Simulation summary

[r2SCAN+D4] GeTe (Cmcm): magnetic moment = 0.00 μB/atom
[DFT (r2SCAN)] Zr3InN (Cmcm), interstitial Cl: binding energy of one added Cl atom = -1.04 eV, volume that one added Cl atom takes up = 19.8 Å³, change of the cell's net moment with one Cl atom added = 0.00 μB
[DFT (r2SCAN)] (103) Ni2MgSi2 surface (I4/mmm), non-spin-polarized: work function = 4.45 eV
[DFT (r2SCAN)] CuTi3S (Cmcm): density = 5.11 g/cm³, energy above competing phases = 151 meV/atom, cohesive energy = 4.81 eV/atom, states at Fermi level = 0.88 per eV per atom
[DFT (r2SCAN)] Ag3Au4 (Immm), (015) surface: work function = 4.76 eV
[DFT (r2SCAN)] SiC6As2H18Cl4 (P2_1/c): electronic permittivity by r2SCAN = 2.86
[the study of adsorption in BEEF-vdW (on RPBE's structures)] HoPd2Al3 (P6/mmm), (10-10) surface: spread of the adsorption energy of H over BEEF-vdW's ensemble = 0.14 eV, spread of the adsorption energy of CO over BEEF-vdW's ensemble = 0.49 eV, spread of the adsorption energy of H less that of CO over BEEF-vdW's ensemble = 0.39 eV
[r2SCAN+rVV10] SrAlGe (P-6m2): surface energy of the lowest termination of the easiest face = 0.94 J/m², work function of the lowest termination of the easiest face = 3.20 eV
[r2SCAN+rVV10] Ag3Er2CsTe5 (Cmcm), neutral Te vacancy (VTe), Te-rich chemical potentials: formation energy = 2.09 eV
[the study of a defect (r2SCAN, against HSE06's band edges)] Hf3ZrO8 (P-1), interstitial Ag: defect's formation energy in mid-gap, under the growth that favours it = 4.31 eV, interstitial's formation energy in mid-gap, from its element = 4.31 eV
[DFT (r2SCAN)] (101) SnGaPt surface (P4/nmm): adsorption energy of whole H2O in r2SCAN = -0.47 eV
[DFT (r2SCAN)] (001) In5RhMg2 surface (Cmcm) (remark: on (001), O next to Mg, H to In and Mg): barrier to splitting adsorbed H2O in r2SCAN = 1.21 eV, barrier to splitting gaseous H2O in r2SCAN = 0.96 eV, transition-state energy for splitting H2O in r2SCAN = 0.956 eV
[DFT (r2SCAN)] Fe2Co5Ni5 (C2/m) (remark: 59% if the elements aren't told apart): share of the equilibrium shape on its main form of face = 30 %
[DFT (r2SCAN)] AlCoSc (Amm2) (remark: the magnetic order is undecided): magnetic moment = 0.33 μB/atom
[r2SCAN+rVV10] La8Ge3SbTe4 (R-3m): elongation of the equilibrium shape = 1.01, flatness of the equilibrium shape = 1, share of the equilibrium shape on its main form of face = 100 %, mean surface energy of the equilibrium shape = 0.70 J/m², formation energy of a 5 nm particle = -1.348 eV per atom, sphericity of the equilibrium shape = 0.81
[DFT (r2SCAN)] NbGaO4 (C2/m): bulk modulus = 188 GPa
[RPBE] (010) AuK3Si4 surface (Pmmn) (remark: relaxed again to a volume 9% larger than its try's): adsorption energy of H by RPBE = 0.63 eV
[hybrid DFT (HSE06)] Sn2Ca6NF (Fm-3m): calculated least direct gap = 0.61 eV, calculated band gap with spin-orbit coupling = 0.49 eV
[HSEsol] SnGa8Be15Cu8Te32 (P-4): density = 5.66 g/cm³, energy above competing phases = 44 meV/atom
[DFT (r2SCAN)] (100) tetragonal MoNiSr2O6 surface: ionization potential = 5.60 eV
[r2SCAN+rVV10] Ba2YInTe5 (Cmc21): volume = 36.2 Å³/atom [experiment: volume 35.49 Å³/atom (153 K, diffraction)]
[hybrid DFT (HSE06)] Nb4Bi5NaO18 (Cm): volume = 13.7 Å³/atom
[r2SCAN+rVV10] ReMoTaS6 (P1): magnetic moment = 0.00 μB/atom
[the study of a molecule's splitting in DFT (r2SCAN, on a path from the gas that only a learned potential relaxed)] (001) Mo2TaTi2 surface (I4/mmm) (remark: on (001)): barrier to splitting gaseous H2O in r2SCAN = 0.00 eV